{"compound": "SrPt₂Hg₃", "space_group": "P6/mmm", "method": "BLYP", "average DOS within approximately ±0.2 eV of the Fermi level [states/eV per atom]": 0.410}
{"compound": "1T-hafnium(IV) telluride", "space_group": "P3̄m1", "system": "at 1 GPa", "method": "LDA", "average DOS within approximately ±0.2 eV of the Fermi level [states/eV per atom]": 0.320, "mean Fermi speed [10⁵ m/s]": 5.822}
{"compound": "Sn₂BiSbSe₅", "space_group": "R3m", "method": "BEEF-vdW", "average DOS within approximately ±0.2 eV of the Fermi level [states/eV per atom]": 0.099}
{"compound": "Fe₂Co", "space_group": "P3̄m1", "method": "optPBE-vdW", "average DOS within approximately ±0.2 eV of the Fermi level [states/eV per atom]": 0.429, "spin polarization near EF [%]": -27.01, "max. atomic spin moment ms [μB]": 2.679}
{"compound": "KSeS7", "space_group": "Cm", "method": "HSE06+D3(BJ)", "average DOS within approximately ±0.2 eV of the Fermi level [states/eV per atom]": 0.235}
{"compound": "Ca₃AlO", "space_group": "Pm3̄m", "method": "LAK", "average DOS within approximately ±0.2 eV of the Fermi level [states/eV per atom]": 0.617}
{"compound": "HfCu₂Zn", "space_group": "P4/mmm", "method": "HSEsol+SOC", "average DOS within approximately ±0.2 eV of the Fermi level [states/eV per atom]": 0.625}
{"compound": "Pt₂AgB", "space_group": "P3̄m1", "method": "LDA", "average DOS within approximately ±0.2 eV of the Fermi level [states/eV per atom]": 0.247, "mean Fermi speed [10⁵ m/s]": 7.247}
{"compound": "CsCl-type CoSi", "space_group": "Pm-3m", "system": "+4.5% shear strain between [001] and [110]", "method": "PBEsol", "average DOS within approximately ±0.2 eV of the Fermi level [states/eV per atom]": 0.893, "mean Fermi speed [10⁵ m/s]": 2.540, "spin polarization near EF [%]": -54.49, "max. atomic spin moment ms [μB]": 0.484, "strain energy Es [meV per atom]": 5.350, "τ_shear [GPa]": 3.716}
{"compound": "NbMo3Al4", "space_group": "Pm", "method": "HSE12+SOC", "average DOS within approximately ±0.2 eV of the Fermi level [states/eV per atom]": 0.291}
{"compound": "Fe₆TlGe", "space_group": "P4/mmm", "method": "HSE06", "average DOS within approximately ±0.2 eV of the Fermi level [states/eV per atom]": 0.400, "spin polarization near EF [%]": -39.44, "max. atomic spin moment ms [μB]": 3.190}
{"compound": "MgPt₆Pd", "space_group": "Fm3̄m", "method": "SG4", "remark": "doubtful", "average DOS within approximately ±0.2 eV of the Fermi level [states/eV per atom]": 0.993}
{"compound": "MnAu5", "space_group": "P-62m", "system": "+4.5% shear strain between [0001] and [1-100]", "method": "MS-PBEl", "average DOS within approximately ±0.2 eV of the Fermi level [states/eV per atom]": 0.348, "spin polarization near EF [%]": -18.13, "max. atomic spin moment ms [μB]": 4.252}
{"compound": "Pt", "space_group": "Fm-3m", "method": "r²SCAN", "average DOS within approximately ±0.2 eV of the Fermi level [states/eV per atom]": 1.746, "mean Fermi speed [10⁵ m/s]": 4.385, "Drude plasma energy ħω_p averaged over directions [eV]": 8.883, "(ρλ)_avg over directions [10⁻¹⁶ Ω m²]": 3.588, "experiment": "plasma energy = 5.15 eV (Drude fit by eye to infrared optical constants)"}
{"compound": "MgY₃C", "space_group": "Pm3̄m", "method": "r2SCAN+SOC", "remark": "doubtful: the average over energy may be far from the value at the Fermi level itself, and can even change the other way", "average DOS within approximately ±0.2 eV of the Fermi level [states/eV per atom]": 1.227}
{"compound": "Zr2Zn", "space_group": "I4/mmm", "method": "WC", "average DOS within approximately ±0.2 eV of the Fermi level [states/eV per atom]": 1.090, "mean Fermi speed [10⁵ m/s]": 3.283}
{"compound": "NiCu₂Al", "space_group": "I4/mmm", "method": "SCAN+rVV10", "average DOS within approximately ±0.2 eV of the Fermi level [states/eV per atom]": 0.398, "mean Fermi speed [10⁵ m/s]": 7.365}
{"compound": "WC-type NbN", "space_group": "P-6m2", "system": "+4.5% shear strain between [11-20] and [1-100]", "method": "PBEsol", "average DOS within approximately ±0.2 eV of the Fermi level [states/eV per atom]": 0.108, "(ρλ)_avg over directions [10⁻¹⁶ Ω m²]": 51.62, "strain energy Es [meV per atom]": 12.79, "τ_shear [GPa]": 8.773}
{"compound": "ZrNbN2", "space_group": "P4/mmm", "system": "+3.38% shear strain between [110] and [001]", "method": "HSE06", "average DOS within approximately ±0.2 eV of the Fermi level [states/eV per atom]": 0.370, "mean Fermi speed [10⁵ m/s]": 9.550, "strain energy Es [meV per atom]": 5.231, "τ_shear [GPa]": 4.313}
{"compound": "Ta₂VMo₃", "space_group": "P4/mmm", "method": "r2SCAN-L", "average DOS within approximately ±0.2 eV of the Fermi level [states/eV per atom]": 0.762}
{"compound": "BaMgAl", "space_group": "I4/mmm", "system": "-1% uniaxial strain along [110]", "method": "r2SCAN+SOC", "average DOS within approximately ±0.2 eV of the Fermi level [states/eV per atom]": 0.628, "strain energy Es [meV per atom]": 0.440, "stress along the uniaxial loading direction (positive for tension) [GPa]": -0.478}
{"compound": "HfC2", "space_group": "P6/mmm", "system": "on the lattice of HfB2", "method": "PBEsol", "average DOS within approximately ±0.2 eV of the Fermi level [states/eV per atom]": 0.298, "mean Fermi speed [10⁵ m/s]": 8.278}
{"compound": "NbNi₄", "space_group": "I4/m", "method": "HSE06", "average DOS within approximately ±0.2 eV of the Fermi level [states/eV per atom]": 0.594, "GH [GPa]": 75.86, "Young's modulus (Voigt–Reuss–Hill average) [GPa]": 204.3, "elastic constant C11 [GPa]": 303.8, "elastic constant C12 [GPa]": 167.2, "elastic constant C13 [GPa]": 192.3}
{"compound": "ZrTiPt", "space_group": "Imma", "method": "r²SCAN", "average DOS within approximately ±0.2 eV of the Fermi level [states/eV per atom]": 0.848, "Drude plasma energy ħω_p averaged over directions [eV]": 3.265, "(ρλ)_avg over directions [10⁻¹⁶ Ω m²]": 14.54}
{"compound": "TaPt₂", "space_group": "I4/mmm", "method": "MS-PBEl", "average DOS within approximately ±0.2 eV of the Fermi level [states/eV per atom]": 0.395, "mean Fermi speed [10⁵ m/s]": 5.238}
{"compound": "MgNbI₄", "space_group": "R3̄m", "method": "SCAN+rVV10", "remark": "doubtful: a missing or small moment may come from starting with too little spin, or none", "average DOS within approximately ±0.2 eV of the Fermi level [states/eV per atom]": 0.450}
{"compound": "In₂S₂Te", "space_group": "R3m", "method": "vdW-DF2", "average DOS within approximately ±0.2 eV of the Fermi level [states/eV per atom]": 0.315}
{"compound": "fluorite-type PtGa₂", "space_group": "Fm3̄m", "system": "+2% uniaxial strain along [001]", "method": "HSE06", "average DOS within approximately ±0.2 eV of the Fermi level [states/eV per atom]": 0.319, "mean Fermi speed [10⁵ m/s]": 12.63, "strain energy Es [meV per atom]": 1.410, "stress along the uniaxial loading direction (positive for tension) [GPa]": 1.060}
{"compound": "Mg₂ZrIn", "space_group": "P4/mmm", "method": "r2SCAN+SOC", "average DOS within approximately ±0.2 eV of the Fermi level [states/eV per atom]": 0.453, "mean Fermi speed [10⁵ m/s]": 4.719}
{"compound": "ReAgF₆", "space_group": "R3̄", "method": "WC", "average DOS within approximately ±0.2 eV of the Fermi level [states/eV per atom]": 0.794, "spin polarization near EF [%]": 100, "max. atomic spin moment ms [μB]": 1.431}
{"compound": "MgPdZn₂", "space_group": "P4/mmm", "method": "HSE06", "average DOS within approximately ±0.2 eV of the Fermi level [states/eV per atom]": 0.251, "mean Fermi speed [10⁵ m/s]": 12.31}
{"compound": "La₄SnSe₃", "space_group": "I4/mmm", "system": "-0.8% uniaxial strain along [100]", "method": "PBEsol", "average DOS within approximately ±0.2 eV of the Fermi level [states/eV per atom]": 0.451, "strain energy Es [meV per atom]": 0.962, "stress along the uniaxial loading direction (positive for tension) [GPa]": -1.365}